Computed values

We ran DFT-LDA on iron (Im-3m, No. 229) (ferromagnetic (001) planes stacked antiferromagnetically) and found that its a-axis length is 2.700 angstrom, its ρ_calc is 9.428 g/cc and its avg. NN distance r_NN is 2.338 angstrom. In the lab, Fe (Im-3m) shows a density of 7870 kg/m³ (at STP). In the lab, Fe (bcc, Im-3m) shows a = 2.86 Å (298 K).
When Al2NP (Amm2, No. 38) is calculated with PBE+D3(BJ) (remark: doubtful), the a-axis length is 3.785 angstrom and the unit-cell parameter b is 5.172 angstrom.
We ran r2SCAN meta-GGA on PbNi2O3 (Cmmm, No. 65) (external pressure of 4 GPa) and found that its a-axis length is 3.710 angstrom, its unit-cell parameter b is 11.59 angstrom, its unit cell dimension c is 3.612 angstrom, its ρ_calc is 7.967 g/cc, its avg. NN distance r_NN is 1.987 angstrom and its shortest bond length from Ni to its first coordination sphere is 1.862 angstrom.
We ran DFT (PBEsol) on Si2GeSn (P-6m2, No. 187) (+1.2% equibiaxial strain in (0001)) and found that its a-axis length is 4.102 angstrom, its unit cell dimension c is 13.38 angstrom, its ρ_calc is 4.215 g/cc, its avg. NN distance r_NN is 2.466 angstrom, its shortest bond length from Si to its first coordination sphere is 2.383 angstrom and its distance from Si to its farthest first-shell neighbor is 2.592 angstrom.
We ran DFT (PBE) on beta-MoNi4 and found that its a-axis length is 5.731 angstrom, its unit cell dimension c is 3.558 angstrom, its ρ_calc is 9.397 g/cc, its avg. NN distance r_NN is 2.537 angstrom, its shortest bond length from Ni to its first coordination sphere is 2.535 angstrom and its distance from Ni to its farthest first-shell neighbor is 2.567 angstrom. When it is measured, a = 5.683, c = 3.592 Å (β, tetragonal).
We ran DFT (PBE) on GeTiO4 (Cmmm, No. 65) and found that its a-axis length is 6.476 angstrom, its unit-cell parameter b is 6.504 angstrom, its unit cell dimension c is 2.917 angstrom, its ρ_calc is 4.988 g/cc and its avg. NN distance r_NN is 1.928 angstrom.
When SiP2O7 (P63/m) (+2% biaxial strain in the (0001) plane) is calculated with DFT (PBEsol), the a-axis length is 4.834 angstrom, the unit cell dimension c is 11.99 angstrom, the ρ_calc is 2.766 g/cc, the avg. NN distance r_NN is 1.552 angstrom, the shortest bond length from O to its first coordination sphere is 1.522 angstrom and the distance from O to its farthest first-shell neighbor is 1.569 angstrom. Measurements on unstrained SiP2O7 (AIII, monoclinic, P21/c) find a density of 3.046 g/cm³ (single crystal, X-ray density, X-ray diffraction).
We ran DFT-LDA on half-Heusler LuPtBi (F-43m) and found that its a-axis length is 6.514 angstrom, its ρ_calc is 13.92 g/cc and its avg. NN distance r_NN is 2.821 angstrom. As measured, it has a = 6.58 Å (half-Heusler (MgAgAs type), single crystal, X-ray diffraction).
We ran r2SCAN+rVV10 on PbSi4C3Ge2 (R3m) (at 2 GPa) and found that its a-axis length is 3.141 angstrom, its unit cell dimension c is 52.04 angstrom, its ρ_calc is 5.612 g/cc, its avg. NN distance r_NN is 2.083 angstrom, its shortest bond length from Pb to its first coordination sphere is 2.387 angstrom and its distance from Pb to its farthest first-shell neighbor is 2.387 angstrom.
When Fe2TiO5 (Cmc21) (-3% uniaxial strain along [100]) is calculated with DFT (PBE), the a-axis length is 3.626 angstrom, the unit-cell parameter b is 10.14 angstrom, the unit cell dimension c is 10.13 angstrom, the ρ_calc is 4.272 g/cc, the avg. NN distance r_NN is 1.916 angstrom and the shortest bond length from Ti to its first coordination sphere is 1.893 angstrom. When unstrained Fe2TiO5 (pseudobrookite, Cmcm) is measured, the density is 4.39 g/cm³.
We ran DFT (PBE) on ZrMoN2 (P-3m1, No. 164) (+2% uniaxial deformation along [1-100]) and found that its a-axis length is 3.013 angstrom, its unit cell dimension c is 5.824 angstrom, its ρ_calc is 7.903 g/cc, its avg. NN distance r_NN is 2.236 angstrom, its shortest bond length from Zr to its first coordination sphere is 2.306 angstrom and its distance from Zr to its farthest first-shell neighbor is 2.314 angstrom.
When Pr2Co2Al (C2/c, No. 15) is calculated with DFT (PBE), the a-axis length is 9.638 angstrom, the unit-cell parameter b is 5.662 angstrom, the unit cell dimension c is 7.652 angstrom and the angle β between the conventional lattice vectors a and c is 103.5 deg. When it is measured, a = 9.595, b = 5.602, c = 7.753 Å (X-ray diffraction, on the paper's own axes).